Calculated properties

Compound; Space group; System; Functional; Remark; Result; experimental value
HfO4Zr; No. 115; -; DFT (PBE); -; "lattice constant a 3.608 Å; lattice constant c 5.247 Å; density 8.113 g/cm³; mean distance to the nearest neighbour 2.077 Å; shortest distance from Zr to its first shell of neighbours 2.077 Å; longest distance from Zr to its first shell of neighbours 2.077 Å"; -
AlGa3O6; No. 8; -0.5% isotropic strain within the (010) plane; DFT (PBEsol); -; "lattice constant a 12.09 Å; lattice constant b 3.015 Å; lattice constant c 5.746 Å; density 5.429 g/cm³; mean distance to the nearest neighbour 1.852 Å; shortest distance from O to its first shell of neighbours 1.828 Å"; -
NbSe3TeW; No. 156; +1% isotropic strain within the (0001) plane; rev-vdW-DF2; -; "lattice constant a 3.470 Å; lattice constant c 13.04 Å; density 7.826 g/cm³; mean distance to the nearest neighbour 2.617 Å; shortest distance from W to its first shell of neighbours 2.565 Å; longest distance from W to its first shell of neighbours 2.739 Å"; -
S3Sb2; No. 12; -3% isotropic strain within the (001) plane; PBE+D3(BJ); -; "lattice constant a 13.62 Å; lattice constant b 3.685 Å; lattice constant c 9.381 Å; density 4.816 g/cm³; mean distance to the nearest neighbour 2.504 Å; shortest distance from Sb to its first shell of neighbours 2.478 Å"; unstrained S3Sb2 (stibnite, Pnma): density = 4.56 g/cm³
BFeLiO3; No. 9; -; PBE+U; -; "lattice constant a 5.206 Å; lattice constant b 9.012 Å; lattice constant c 10.37 Å; β of the conventional cell 91.60 °"; -
CdMgO8Si2Zn2; No. 5; -; r2SCAN meta-GGA; -; "lattice constant a 9.651 Å; lattice constant b 7.012 Å; lattice constant c 6.587 Å; density 4.468 g/cm³; mean distance to the nearest neighbour 1.743 Å; β of the conventional cell 131.1 °"; -
Fe2AlO4 spinel; Fd-3m; -; DFT (PBEsol); -; "lattice constant a 8.248 Å; density 4.799 g/cm³; mean distance to the nearest neighbour 1.866 Å"; a = 8.31 Å (powder XRD)
Ge2PbSnTe5; No. 156; -; rev-vdW-DF2; -; "lattice constant a 4.275 Å; lattice constant c 17.22 Å; density 6.760 g/cm³; mean distance to the nearest neighbour 2.968 Å; shortest distance from Pb to its first shell of neighbours 3.036 Å; longest distance from Pb to its first shell of neighbours 3.036 Å"; -
Si3N4; P63/m; at 20 GPa; DFT (PBEsol); -; "lattice constant a 7.438 Å; lattice constant c 2.848 Å; density 3.414 g/cm³; mean distance to the nearest neighbour 1.697 Å"; Si3N4 (β, P63/m) at ambient pressure: a = 7.608, c = 2.91 Å, density = 3.187 g/cm³ (X-ray density)
AlGa2InSb4; No. 8; under 4.5 GPa pressure; DFT (PBEsol); -; "lattice constant a 14.24 Å; lattice constant b 4.290 Å; lattice constant c 7.412 Å; density 5.721 g/cm³; mean distance to the nearest neighbour 2.601 Å; shortest distance from In to its first shell of neighbours 2.711 Å"; -
BaSrZr2O6; Imm2; -; DFT (PBE); -; "lattice constant a 5.934 Å; lattice constant b 8.348 Å; lattice constant c 5.940 Å; density 5.682 g/cm³; mean distance to the nearest neighbour 2.219 Å"; -
α-OSn; -; -1.5% isotropic strain within the (001) plane; PBE+D3(BJ); -; "lattice constant a 3.781 Å; lattice constant c 4.789 Å; density 6.536 g/cm³; mean distance to the nearest neighbour 2.229 Å; shortest distance from O to its first shell of neighbours 2.229 Å; longest distance from O to its first shell of neighbours 2.229 Å"; "unstrained OSn (black, litharge type, P4/nmm): a = 3.803, c = 4.838 Å; unstrained OSn (tP4, P4/nmm): density = 6.45 g/cm³"
GeSi; No. 119; -0.8% isotropic strain within the (001) plane; DFT (PBEsol); -; "lattice constant a 3.891 Å; lattice constant c 16.72 Å; density 3.964 g/cm³; mean distance to the nearest neighbour 2.383 Å; shortest distance from Si to its first shell of neighbours 2.363 Å; longest distance from Si to its first shell of neighbours 2.391 Å"; -
NNaNiO4; No. 62; -; PBE+U; -; "lattice constant a 10.28 Å; lattice constant b 3.589 Å; lattice constant c 9.829 Å"; -
MnPt2Al; Fm-3m; -; DFT (PBE); -; "lattice constant a 6.195 Å; density 13.19 g/cm³; mean distance to the nearest neighbour 2.683 Å"; a = 6.24 Å (L21, 298 K, some L10 also present)
A15 Nb3Pt; -; +1.5% isotropic strain within the (111) plane; r2SCAN meta-GGA; -; "lattice constant a 5.193 Å; density 11.24 g/cm³; mean distance to the nearest neighbour 2.668 Å; shortest distance from Pt to its first shell of neighbours 2.884 Å; longest distance from Pt to its first shell of neighbours 2.922 Å; strain normal to the (111) plane -1.599 %"; unstrained Nb3Pt (Pm-3n): a = 5.165 Å (single crystal, 300 K, single-crystal X-ray diffraction), density = 11.5 g/cm³
In2Li3; No. 166; -; DFT (PBE); -; "lattice constant a 4.766 Å; lattice constant c 14.65 Å; density 4.330 g/cm³; mean distance to the nearest neighbour 2.853 Å"; a = 4.748, c = 14.74 Å (diffraction)
Sn2SSe; Pmn21; -; rev-vdW-DF2; -; "lattice constant a 4.112 Å; lattice constant b 11.52 Å; lattice constant c 4.404 Å; density 5.550 g/cm³; mean distance to the nearest neighbour 2.713 Å; shortest distance from S to its first shell of neighbours 2.637 Å"; -
SSiZr; No. 129; +0.5% isotropic strain within the (001) plane; DFT-LDA; -; "lattice constant a 3.509 Å; lattice constant c 7.951 Å; density 5.135 g/cm³; mean distance to the nearest neighbour 2.577 Å; shortest distance from S to its first shell of neighbours 2.625 Å; longest distance from S to its first shell of neighbours 2.774 Å"; unstrained SSiZr (tetragonal, P4/nmm): a = 3.544 Å, density = 4.96 g/cm³ (calculated from X-ray cell)
AlGa2N6Sc3; No. 156; -1.5% isotropic strain within the (0001) plane; DFT (PBE); -; "lattice constant a 3.308 Å; lattice constant c 16.20 Å; density 4.166 g/cm³; mean distance to the nearest neighbour 1.988 Å; shortest distance from N to its first shell of neighbours 1.912 Å; longest distance from N to its first shell of neighbours 2.152 Å"; -
epsilon-Ag2O11V4; -; -; DFT (PBE); -; "lattice constant a 15.60 Å; lattice constant b 3.556 Å; lattice constant c 9.573 Å; density 4.645 g/cm³; mean distance to the nearest neighbour 1.793 Å; β of the conventional cell 126.7 °"; a = 15.48, b = 3.582, c = 9.537 Å (on the paper's own axes)
C3HfTaV; No. 156; +0.5% isotropic strain within the (0001) plane; DFT (PBE); -; "lattice constant a 3.167 Å; lattice constant c 30.36 Å; density 11.24 g/cm³; mean distance to the nearest neighbour 2.199 Å; shortest distance from C to its first shell of neighbours 2.153 Å; longest distance from C to its first shell of neighbours 2.314 Å"; -
Co2Fe2NiPt; No. 123; -; DFT (PBE); -; "lattice constant a 2.883 Å; lattice constant c 8.799 Å; density 10.98 g/cm³; mean distance to the nearest neighbour 2.457 Å"; -
CGe2Si2Sn; No. 156; -; rev-vdW-DF2; -; "lattice constant a 3.214 Å; lattice constant c 12.35 Å; density 4.994 g/cm³; mean distance to the nearest neighbour 2.242 Å"; -
IrTe2; No. 164; -; PBE+D3(BJ); -; "lattice constant a 3.938 Å; lattice constant c 5.292 Å; density 10.46 g/cm³; mean distance to the nearest neighbour 2.657 Å"; a = 3.93 Å (CdI2 type), density = 10.3 g/cm³ (X-ray density)
Co2Fe2Ni; No. 160; -; DFT (PBEsol); -; "lattice constant a 2.466 Å; lattice constant c 30.54 Å; density 8.928 g/cm³; mean distance to the nearest neighbour 2.447 Å"; -
PtReSe4; No. 156; -; rev-vdW-DF2; -; "lattice constant a 3.621 Å; lattice constant c 11.41 Å; density 8.939 g/cm³; mean distance to the nearest neighbour 2.531 Å; shortest distance from Re to its first shell of neighbours 2.553 Å; longest distance from Re to its first shell of neighbours 2.555 Å"; -
AlB3Nb2V2; No. 194; -; DFT (PBE); -; "lattice constant a 3.170 Å; lattice constant c 23.25 Å"; -
KCaCO3F; P-6m2; +1% biaxial strain in the (0001) plane; r2SCAN meta-GGA; -; "lattice constant a 5.137 Å; lattice constant c 4.448 Å; density 2.584 g/cm³; mean distance to the nearest neighbour 1.771 Å; shortest distance from K to its first shell of neighbours 2.784 Å; longest distance from K to its first shell of neighbours 2.966 Å"; unstrained KCaCO3F (P-6m2): a = 5.097, c = 4.455 Å (293 K, diffraction)
GeO4Si; No. 186; -; DFT (PBEsol); doubtful; "lattice constant a 5.475 Å; lattice constant c 8.935 Å"; -
HgPbS2; No. 166; under 2 GPa pressure; DFT-LDA; -; "lattice constant a 3.969 Å; lattice constant c 18.99 Å; density 9.075 g/cm³; mean distance to the nearest neighbour 2.748 Å; shortest distance from Pb to its first shell of neighbours 2.866 Å; longest distance from Pb to its first shell of neighbours 2.866 Å"; -
NbMo3S8; Imm2; -1.6% uniaxial strain along [100]; PBE+D3(BJ); -; "lattice constant a 3.139 Å; lattice constant b 23.86 Å; lattice constant c 5.547 Å; density 5.093 g/cm³; mean distance to the nearest neighbour 2.402 Å; shortest distance from Nb to its first shell of neighbours 2.426 Å"; -